Simulation summary

## Fe<sub>2</sub>Co<sub>4</sub>InSb in R-3m, rhombohedral, under +6.75% shear between [11-20] and [1-100]
DFT-PBE results
largest spin moment on one atom: 2.911 μB
energy relative to the unstrained cell: 12.57 meV/atom
shear stress: 4.409 GPa

## TaSiC<sub>2</sub> in P3m1, trigonal
SevenNet-0 (machine-learned potential) results
formation energy: -0.16 eV/atom

## Ag<sub>2</sub>Li<sub>2</sub>PF in P4mm, tetragonal, pressure: 10 GPa
DFT (r2SCAN) results
volume: 13.0 Å³/atom

## ordered Sn<sub>0.5</sub>Si<sub>0.5</sub>O<sub>2</sub> in C2, monoclinic, +2.4% equibiaxial strain in (010), other strain components zero
mBJ results
electron effective mass: 0.88 m_e

## AgIn<sub>2</sub> in R3m, rhombohedral, pressure: 1.5 GPa
DFT (LDA) results
volume: 20.8 Å³/atom
measured: AgIn2 (I4/mcm) at ambient pressure: volume 22.17 Å³/atom (diffraction)

## HfCd<sub>2</sub> in Fd-3m, cubic
vdW-DF-C09 results
density of states within about 0.2 eV of the Fermi level: 1.250 states/eV per atom
shear modulus (Hill average): 53.87 GPa
Young's modulus (Hill average): 139.1 GPa
elastic constant C11: 178.7 GPa
elastic constant C12: 77.45 GPa
elastic constant C44: 56.14 GPa

## rutile tin dioxide in P4<sub>2</sub>/mnm, tetragonal, uniaxially strained by -0.8% along [001]
MACE-MPA-0 (machine-learned potential) results
lowest optical phonon at the zone centre (negative if imaginary): 111.2 cm⁻¹

## CoMnSb in I-4m2, tetragonal
vdW-DF-cx results
remark: not the ground state
magnetic moment: 0.00 μB/atom
measured: CoMnSb (Fm-3m superstructure of C1b): saturation moment per atom 1.27 μB (stoichiometric bulk sample)

## Ta<sub>3</sub>SbO<sub>10</sub> in Pmm2, orthorhombic
DFT-PBE results
hole mass (harmonic mean over directions): 1.842 m_e

## Cd2SbBr in P3m1, at 4 GPa
PBE+D3(BJ) results
lattice constant a: 4.707 Å
lattice constant c: 17.10 Å
density: 6.476 g/cm³
mean distance to the nearest neighbour: 2.780 Å
shortest distance from Br to its first shell of neighbours: 2.718 Å
longest distance from Br to its first shell of neighbours: 2.974 Å

## CeIr<sub>3</sub>B<sub>2</sub> in P6/mmm, hexagonal
DFT-PBEsol results
remark: doubtful
density of states within about 0.2 eV of the Fermi level: 0.747 states/eV per atom

## PbZnSe<sub>2</sub> in Cm, monoclinic
r2SCAN+rVV10 results
electron effective mass: 0.18 m_e

## TaNbO<sub>5</sub> in Pmn2<sub>1</sub>, orthorhombic, +3% biaxial strain parallel to (001)
DFT-PBEsol results
hole mass (harmonic mean over directions): 2.062 m_e
energy relative to the unstrained cell: 20.70 meV/atom
mean in-plane stress, positive in tension: 7.373 GPa

## tetragonal lanthanum oxychloride, +3% biaxial strain parallel to (100)
LAK results
remark: doubtful
hole mass (harmonic mean over directions): 1.418 m_e

## Zr3HfS8 in P-4m2
TPSS results
theoretical band gap: 0.94 eV

## TiNi3 in Pm-3m, on the lattice of TiPt3
DFT (r2SCAN) results
density of states within about 0.2 eV of the Fermi level: 0.939 states/eV per atom
mean Fermi velocity: 1.169 10⁵ m/s
shear modulus (Hill average): 42.25 GPa
Young's modulus (Hill average): 92.68 GPa
elastic constant C11: 89.20 GPa
elastic constant C12: 12.89 GPa